DFT results

When ordered Sc₀.₆₂₅Al₀.₃₇₅N (P-4, #81) is calculated with DFT-r2SCAN, the a is 4.715 angstrom and the unit-cell edge length c is 9.239 angstrom. When Sb on the Y site (Sb_Y) in AlB2-type yttrium diboride (1 out of 18) is calculated with DFT-PBEsol, the a is 3.251 angstrom, the unit-cell edge length c is 3.856 angstrom, the average distance from the dopant site to its 12 nearest neighbors is 2.777 angstrom and the atomic volume change ΔΩ/Ω0 is -0.540 %. When the La-Ir-Ni compound La₂Ir₅Ni₅ (Pmmm, #47) is calculated with DFT-r2SCAN, the a is 4.023 angstrom, the b lattice parameter is 5.271 angstrom and the unit-cell edge length c is 8.945 angstrom. When the Ti-Ag-Al compound TiAg₂Al₉ (P4/mmm, #123) is calculated with DFT-r2SCAN, the a is 3.963 angstrom and the unit-cell edge length c is 12.37 angstrom. We ran DFT-r2SCAN on the Sr-Y-Mg-Pt compound SrYMg₄Pt₂ (Pm, #6) and found that its a is 4.209 angstrom, its b lattice parameter is 8.276 angstrom, its unit-cell edge length c is 5.691 angstrom, its calculated density is 5.983 g/cm³, its mean nearest-neighbour (NN) spacing is 2.816 angstrom and its average bond length from Y to its 13 closest atoms is 3.354 angstrom. When Sb substituting for S (site 4 of 5) in Sn3PtS7Se (Cm) (1 in 14) is calculated with DFT-r2SCAN, the a is 12.79 angstrom, the b lattice parameter is 7.447 angstrom, the unit-cell edge length c is 7.385 angstrom, the average distance from the dopant site to its 3 nearest neighbors is 2.833 angstrom and the atomic volume change ΔΩ/Ω0 is 1.632 %. We ran r2SCAN+rVV10 on Cr on the Mo site (Cr_Mo) (site 1 of 3) in Mo₃SnS₇Te (P3m1, #156) (1 out of 9) and found that its a is 3.326 angstrom, its unit-cell edge length c is 25.02 angstrom, its average distance from the dopant site to its 6 nearest neighbors is 2.386 angstrom and its atomic volume change ΔΩ/Ω0 is -0.011 %. When La substituting for Ca in Ca2Mg3Ir (P63/mmc) (1 in 12) is calculated with DFT-r2SCAN, the a is 5.940 angstrom, the unit-cell edge length c is 9.191 angstrom, the average distance from the dopant site to its 16 nearest neighbors is 3.450 angstrom and the atomic volume change ΔΩ/Ω0 is 0.600 %. When alpha-PbO2 (Pbcn) is calculated with DFT-r2SCAN, the a is 5.045 angstrom, the b lattice parameter is 5.949 angstrom and the unit-cell edge length c is 5.481 angstrom. As measured, it has a = 4.948, b = 5.951, c = 5.497 Å (diffraction, on the paper's own axes). When Mn substituting for Ni (site 4 of 5) in Co2Pd7Ni5 (P3m1) (20% Mn) is calculated with DFT-r2SCAN, the a is 2.696 angstrom, the unit-cell edge length c is 29.64 angstrom, the average distance from the dopant site to its 12 nearest neighbors is 2.643 angstrom and the atomic volume change ΔΩ/Ω0 is 1.806 %. We ran DFT-PBEsol on Al on the Sn site (Al_Sn) (next to 4 S and 2 Se) in Pb₂Sn₂S₃Se (Pm, #6) (1 out of 8) and found that its a is 7.203 angstrom, its b lattice parameter is 4.100 angstrom, its unit-cell edge length c is 7.203 angstrom, its average distance from the dopant site to its 6 nearest neighbors is 2.642 angstrom and its atomic volume change ΔΩ/Ω0 is -0.933 %. When Na on the Ca site (Na_Ca) (next to 6 Ga and 2 Ni) in Ca-Ni-Ga compound Ca₃NiGa₃ (P-1, #2) (1 out of 12) is calculated with DFT-r2SCAN, the a is 4.195 angstrom, the b lattice parameter is 5.913 angstrom, the unit-cell edge length c is 13.94 angstrom, the average distance from the dopant site to its 8 nearest neighbors is 3.163 angstrom and the atomic volume change ΔΩ/Ω0 is -0.527 %.